First-principles data

formula; symmetry; case; measured; method; remark; result
potassium disilicate; I4_1/a, No. 88; (110) in-plane biaxial strain of +2%; -; PBEsol; doubtful; hole effective mass (harmonic mean over directions) 4.276 m_0
YIn2; P4/nmm, No. 129; -; -; PBEsol; -; volume 25 Å3/atom
VRu2TaO8; Cmm2; -; -; SevenNet-0 (machine-learned potential); -; volume 11 Å3/atom
W4Ag; I4/mmm, No. 139; -; -; SevenNet-l3i5 (machine-learned potential); doubtful: it relaxed to a cell whose proportions differ from the given one's by over 8%; volume 17 Å3/atom
KLiSb2F12; R-3m, No. 166; -; -; HSE06@PBE; -; theoretical E_gap 7.5 eV
MgMnSe2; Cm; -; -; PET-OMat-S (machine-learned potential); -; volume 26 Å3/atom
NbMo3C2N2; P3m1, No. 156; +1.6% strain along the [11-20] axis, no transverse cell relaxation; -; MACE-MPA-0 (machine-learned potential); -; "strain energy per atom 4.595 meV/atom; axial stress under uniaxial loading (tensile positive) 8.603 GPa"
rutile-type zirconia; P4_2/mnm, No. 136; -; ZrO2 (monoclinic, P21/c): smallest direct gap 5.3 eV (electron energy loss spectroscopy); GW (G0W0@LDA); -; theoretical direct gap E_g,dir 5.253 eV
LaGa2; P6/mmm; on the lattice of LaCu2; -; rSCAN; -; "N(E) within ~0.2 eV of E_F 0.560 states/eV per atom; Fermi-surface average of v_F 4.857 10⁵ m/s"
RbH8InN4; P4/n; -1.5% biaxial strain in the (001) plane; -; PBE0@PBE; -; theoretical direct gap E_g,dir 4.801 eV
TaNbCo4; P-6m2, No. 187; -; -; PBE; doubtful: it includes the strain energy of another functional's geometry; E_form -0.2 eV/atom
Ge2Al2Te5; P-3m1, No. 164; (0001) in-plane biaxial strain of +2.4%; -; LDA; -; "strain energy per atom 8.871 meV/atom; ⟨σ_∥⟩ (tension positive) 2.249 GPa"
PtAg; P-6m2, No. 187; [0001] axis strained uniaxially by +2.25%; -; r2SCAN; -; volume 16 Å3/atom
cubic LaAlO3; Pm-3m; -; LaAlO3 (perovskite, R-3c): band gap 5.6 eV; GW (G0W0@PBE); -; theoretical E_gap 4.7 eV
Al2Ge2O5; P-3m1, No. 164; -; -; rev-vdW-DF2; -; "ρ 4.612 g cm⁻³; mean NN distance 2.068 Å; cell length a 2.988 Å; ⟨d_NN⟩ (Al site, 3-fold coordination) 1.841 Å"
Cu3CSe; Pmmm, No. 47; [100] axis strained uniaxially by +1.5%; -; SevenNet-l3i5 (machine-learned potential); -; "strain energy per atom 0.991 meV/atom; axial stress under uniaxial loading (tensile positive) 1.461 GPa"
LuCu4Al8; I4/mmm, No. 139; (001) in-plane biaxial strain of +1%; -; PBE; -; volume 15 Å3/atom
PtZnSi; F-43m; -; -; PBEsol; -; lowest zone-center optical phonon frequency (negative if imaginary) 192.7 cm⁻¹
ScGaInAlO6; Cm; +1.6% uniaxial strain along [010]; -; PBE; -; electron effective mass m* 0.34 m_0
silver; I4/mmm, No. 139; -; -; LDA; -; "N(E) within ~0.2 eV of E_F 0.266 states/eV per atom; Fermi-surface average of v_F 14.11 10⁵ m/s"
Co2Ni3Si10; C2/m, No. 12; (001) in-plane biaxial strain of +2%; -; LDA; -; N(E) within ~0.4 eV of E_F 0.207 states/eV per atom
In3NSb2; P3m1, No. 156; same cell size and shape as In3NAs2; -; r2SCAN; -; "mean NN distance 2.401 Å; ⟨d_NN⟩ (Sb site, 4-fold coordination) 2.635 Å"
YSc4AlN6; C2; -; -; PBE; doubtful; electron effective mass m* 0.26 m_0
HfPtP2Cl2; P2/m; -; -; r2SCAN; -; N(E) within ~0.2 eV of E_F 0.236 states/eV per atom
zirconium germanate; Cmmm, No. 65; [100] axis strained uniaxially by +2%; unstrained ZrGeO4 (I41/a): highest zone-centre phonon 802 cm⁻¹ (powder, Raman spectroscopy); PBEsol; without LO-TO splitting; ω_max(Γ) 768 cm⁻¹
GeSiN2O; Cm; -1.5% uniaxial strain along [100]; -; PBE; -; volume 13 Å3/atom
GeO2; Fm-3m; -; -; PBEsol; doubtful; "N(E) within ~0.2 eV of E_F 0.026 states/eV per atom; relative energy vs. the P3221 polymorph 577.7 meV/atom"
GeScSbTe4; R3m; +0.8% biaxial strain in the (0001) plane; -; rev-vdW-DF2; -; "cell length a 4.220 Å; length of lattice vector c 41.14 Å; ρ 5.887 g cm⁻³; mean NN distance 2.921 Å; minimum first-shell distance around Te 2.845 Å; maximum first-shell bond length around tellurium 3.303 Å"
Tb2FeGe4; Cmcm, No. 63; -; -; PBE; -; E_form -0.5 eV/atom
InGaSe2; -; 2D sheet, +1% in-plane biaxial strain; -; HSE06@PBE; -; theoretical E_gap 2.3 eV
HfZrTiN3; P3m1; -1.5% biaxial strain in the (0001) plane; -; PBE; -; "cell length a 3.121 Å; length of lattice vector c 7.809 Å; ρ 9.066 g cm⁻³; mean NN distance 2.199 Å; minimum first-shell distance around Zr 2.263 Å; maximum first-shell bond length around zirconium 2.295 Å"
α-cobalt; P6_3/mmc, No. 194; (0001) in-plane biaxial strain of -1.2%; -; PET-OMat-S (machine-learned potential); -; "strain energy per atom 3.526 meV/atom; ⟨σ_∥⟩ (tension positive) -4.270 GPa"